First-principles data

Crystal & Space group & System & Theory & Remark & Result & experiment \\
\hline
D022 VPt3 & I4/mmm & -2% uniaxial strain along [001] & r2SCAN & - & net spin moment 0.3 Bohr magnetons per atom & unstrained VPt3 (I4/mmm): saturation moment per atom 0.025 μB (4.2 K, high-field magnetization to 150 kOe) \\
RuAl2 & I4/mmm, #139 & [001] axis strained uniaxially by -0.5% & r2SCAN & - & calculated Eg 0.0 eV & unstrained RuAl2 (Fddd): band gap 0.3 eV (polycrystal, 95% dense, Arrhenius fit of resistivity above 500 K) \\
Ru4CoAl5 & P4/mmm, #123 & cell parameters taken from Cu4CoAl5 & PBEsol & - & N(E) within ~0.2 eV of EF 0.679 states/eV per atom & - \\
Pb3CdSeTe3 & Cm, #8 & - & r2SCAN & - & a 14.81 Å; unit cell dimension b 4.442 Å; c lattice constant 7.927 Å; crystal density 7.698 g/cm3; mean nearest-neighbour (NN) spacing 3.006 Å; lattice parameter β (conventional cell) 98.37 degrees & - \\
C6H4BrNO & P21, #4 & under 2 GPa & r²SCAN+D3(BJ) & without LO-TO splitting & highest phonon wavenumber at q = 0 (without LO–TO splitting) 3245 cm⁻¹ & - \\
YCu2AlGa & I4mm, #107 & under 15 GPa & PBEsol & - & N(E) within ~0.2 eV of EF 0.493 states/eV per atom & - \\
KLaIn2Cl6 & R3, #146 & - & r2SCAN & without LO-TO splitting & highest phonon wavenumber at q = 0 (without LO–TO splitting) 248 cm⁻¹ & - \\
fcc Ni & - & - & LDA & - & bulk modulus B0 260 GPa & bulk modulus 190 GPa (adiabatic) \\
CeCoSi & P4/nmm & +1.5% uniaxial strain along [001], other dimensions held & PBEsol & - & spin polarization around the Fermi energy 78.24 %; largest single-site spin moment (m_max) 0.635 Bohr magnetons; E_strain 0.963 meV per atom; uniaxial stress (tension positive) 1.544 GPa & - \\
BaAg2SnSe2Te2 & Fmm2 & - & HSE06 & - & enthalpy of formation -0.8 eV/atom & - \\
MgZrBi & P4/nmm, #129 & - & SG4 & - & C33 143.3 GPa; C44 22.06 GPa; νH 0.292; longitudinal sound velocity vl (polycrystalline) 3.840 km/s; polycrystalline transverse sound velocity 2.080 km/s; elastic Debye temperature θD 240.1 K & - \\
RbKHgSb & P-6m2, #187 & - & LDA & - & N(E) within ~0.2 eV of EF 0.534 states/eV per atom & - \\